First-principles data

Q: What does PBE+U give for Ba2FeSi2O7 in P-421m?
A: The net magnetic moment is 0.00 μB per atom.
In experiments on Ba2FeSi2O7 (P-421m), the saturation moment per atom is 0.3217 μB (tetragonal melilite, single crystal, 0.6 K, pulsed-field magnetization).

Q: What does optB86b-vdW give for intermetallic MnFePt$_{2}$ in Pmmm?
A: The net magnetic moment is 0.00 μB per atom.